Computed values

With LDA, we obtain for Al substituting for Si in CdSiAs2 (P-4m2) (1 in 8) (remark: doubtful: it includes the strain energy of another functional's geometry) a substitution energy E_sub of -0.99 eV.

Calculations on a film with its surfaces parallel to the (001) planes of VHfO₄ (~10 Å thick ({110} of the parent tetragonal lattice), outermost O replaced by Se) with PBEsol yield a mean NN distance of 2.008 Å, a vertical height h between the lowest and highest atoms of 11.25 Å and a nearest-neighbor distance between a substituted site and the rest of the film of 2.669 Å.

Calculations on Fe₄Cs₄TeI₁₅ (P1, triclinic) with r²SCANh (remark: not the ground state) yield a calculated widest gap in the density of states around EF of 1.066 eV, a calculated energy separation between the highest filled and lowest empty states of 1.066 eV and a maximum local spin moment of 3.785 μB.

With HSE06, we obtain for an As-on-N substitution (site 1 of 3) in Al₂In₂N₃P (Pm, monoclinic) (site fraction 1/12) a N(E) within ~0.4 eV of EF of 0.019 states/eV per atom.

Calculations on a (101)-oriented Zn₄IrSc₅ surface (P4/mmm, tetragonal) (t_film = 12.8 Å) with r2SCAN yield a mean NN distance of 2.778 Å, a film thickness (nucleus to nucleus) of 12.38 Å and a shortest interatomic distance of 2.564 Å.

Calculations on a neutral missing Rb atom in ordered Rb₀.₅Na₀.₅MgP (P4mm, tetragonal) (24-site supercell) with r²SCAN+D3(BJ)-ATM (remark: doubtful) yield a net spin magnetisation per cell of 0.470 μB and a maximum local spin moment of 0.057 μB.

With HSEsol, we obtain for the (110) surface of YAl (Pm-3m) (12.6 Å film) a work function of 3.55 eV.

With r2SCAN, we obtain for SnPd₈Sb₂ (C2/m, monoclinic) a cell length a of 14.78 Å, a lattice parameter b of 4.159 Å, a c-axis lattice parameter of 6.422 Å, a mass density of 10.92 g/cc, a mean NN distance of 2.651 Å and a β (conventional cell) of 110.7 °.

With SevenNet-l3i5 (machine-learned potential), we obtain for a (112̄0)-oriented TaHfB₄ surface (P6/mmm, hexagonal) (t_film = 7.8 Å) a surface formation energy of 2.19 J m⁻².

Calculations on Bi₂Ta₃S₆ (P6₃/mcm, hexagonal) with r2SCAN yield a cell length a of 5.747 Å and a c-axis lattice parameter of 17.44 Å.

Calculations on Ga₄Mg₂Ca₃ (C2/m, monoclinic) with MACE-MPA-0 (machine-learned potential) (remark: without LO-TO splitting) yield a maximum zone-center phonon frequency (no LO-TO splitting) of 228 cm-1.

Calculations on a Co-on-Hf substitution in rock-salt HfN (Fm3̄m, cubic) (site fraction 1/16) with r2SCAN (remark: doubtful: a missing or small moment may come from starting with too little spin, or none) yield a substitution energy E_sub of 4.70 eV.

Calculations on a two-dimensional crystal of beta-CuI (P3̄m1, trigonal) (1-layer-thick film) with SCAN yield a valence band maximum below the vacuum level of 4.95 eV. Experiment gives CuI (F-43m) an ionisation energy of 6 eV (photoemission threshold).

Calculations on a (112̄0)-oriented NaF₃ surface (R3̄m, rhombohedral) (t_film = 5.6 Å) with HSE06 yield a calculated lowest direct bandgap of 4.237 eV.

Calculations on a (110)-oriented Al₃Rh₂Nb surface (P4/mmm, tetragonal) (t_film = 8.3 Å) with r2SCAN yield a work function of 4.53 eV.

Calculations on a (101̄0)-oriented In₃Se surface (R3̄m, rhombohedral) (t_film = 3.4 Å) with HSE06 yield a calculated band gap of 0.00 eV.

With PET-OMat-S (machine-learned potential), we obtain for the (001) surface of Fe4Pd4Ni (I4/mmm) (7.2 Å film) a surface formation energy of 1.86 J m⁻².

Calculations on a neutral missing Ta atom in 6H-Ta₂SrBa₃O₉ (30-site supercell) with PBEsol+SOC (remark: doubtful: the cell, or its vacuum, may be too small for this result) yield a net spin magnetisation per cell of 1.002 μB and a maximum local spin moment of 0.306 μB.

With PET-OMat-S (machine-learned potential), we obtain for Si substituting for Ir in L10 VIr (P4/mmm) (1 in 16) a substitution energy E_sub of -0.08 eV.

Calculations on CmO₂ (Fm3̄m, cubic) with SCAN+rVV10 (remark: doubtful) yield a N(E) within ~0.4 eV of EF of 0.563 states/eV per atom and a spin polarisation near the Fermi level of 100 %.

Calculations on Fe substituting for Co in Mn6CoPt (P4/mmm) (1 in 4) with PBEsol (remark: doubtful) yield a N(E) within ~0.4 eV of EF of 0.922 states/eV per atom, a spin polarisation near the Fermi level of -4.38 %, a net spin magnetisation per cell of 8.777 μB and a maximum local spin moment of 2.574 μB.

With PBEsol, we obtain for GaMg₂Rh₃ (P4/mmm, tetragonal) a cell volume per atom of 14.2 A^3/atom.

Calculations on a (010)-oriented HgTl₂Se₂ surface (Pbam, orthorhombic) (t_film = 22.8 Å) with HISS yield a valence band maximum below the vacuum level of 5.68 eV.

Calculations on the (100) surface of Zn6S5Te (C2) (5.8 Å film) with HSE06 yield a surface formation energy of 0.48 J m⁻².

Calculations on a (11-20) film of CaAuAs (about 11 Å thick (on the ordered crystal's own axes)) with PBEsol (remark: doubtful) yield a work function of 3.88 eV.

With r2SCAN, we obtain for IrCo2Pt (R-3m) a cell length a of 2.671 Å, a c-axis lattice parameter of 25.53 Å, a mass density of 15.96 g/cc, a mean NN distance of 2.615 Å and a shortest interatomic distance of 2.603 Å.

With PBEsol, we obtain for the (010) surface of Cs2Li3At5 (C2/m) (7.2 Å film) an electron affinity of 2.23 eV.

Calculations on the (11-20) surface of Y2SiSe (R-3m) (10.1 Å film) with r²SCAN+rVV10 yield a N(E) within ~0.2 eV of EF of 0.521 states/eV per atom.

Calculations on Mn substituting for V (6-fold site) in Ta4V9 (R-3m) (1 in 36) with HSE06 (remark: doubtful: the cell isn't fully relaxed) yield a substitution energy E_sub of 1.06 eV.

Calculations on a Hg-on-Ag substitution (site 1 of 2) in Ag₂GeS₃ (Cc, monoclinic) (site fraction 1/12) with HSE06 yield a calculated widest gap in the density of states around EF of 1.119 eV and a calculated energy separation between the highest filled and lowest empty states of 0.000 eV. Experimentally, undoped Ag2GeS3 (Cmc21) has a band gap of 2.04 eV (powder, UV-vis diffuse reflectance).

With HSE12s+SOC, we obtain for a (110)-oriented YLaCa₂ surface (P4mm, tetragonal) (t_film = 10.5 Å) a work function of 2.76 eV.

Calculations on a film with its surfaces parallel to the (100) planes of CoRh₂W (approximately 8 Å in thickness, {0001}-oriented in the parent hexagonal frame, copper in place of the outermost cobalt) with r2SCAN yield a calculated band gap of 0.00 eV.